DFT results

Q: What does r²SCAN give for ScB (R3̄m, rhombohedral)?
A: The crystallographic density Dx is 3.36 g/cm³, the ΔE vs. competing phases is 25 meV per atom, the cohesive energy (E_coh) is 5.76 eV atom⁻¹ and the N(EF) is 0.50 per eV per atom.

Q: What does r2SCAN+U give for FePO4 (P-1)?
A: The cell volume per atom is 11.6 Å³ per atom.
Measurements on FePO4 (P3121) find a volume of 13.73 Å³/atom (diffraction).

Q: What does r2SCAN+U+rVV10 give for CoSbO₂(PO₄) (I4₁/amd, tetragonal)?
A: The max. atomic moment is 2.55 Bohr magnetons, the Js is 0.00 T and the energy gain of the FM state over the most stable alternative spin configuration is -5 meV per magnetic atom.

Task: estimate the HSE result for Sr₃Mn₂Sc₂As₂O₅ (I4/mmm, tetragonal).
Answer: cell volume per atom 16.8 Å³ per atom

Q: What does r2SCAN+rVV10 give for Zr(CN2)2 (Pnnm)?
A: The cell volume per atom is 14.6 Å³ per atom.

Task: estimate the r²SCAN result for TiGe₂N₄ (P6₃/mmc, hexagonal).
Answer: calculated lowest direct bandgap 1.78 eV

Q: What does r²SCAN give for BaInNb₂N₅ (P2₁2₁2₁, orthorhombic)?
A: The cell volume per atom is 17.6 Å³ per atom.

Q: What does HSE give for Sc₂Be₂C₂S (R3̄m, rhombohedral)?
A: The calculated bandgap energy is 1.10 eV.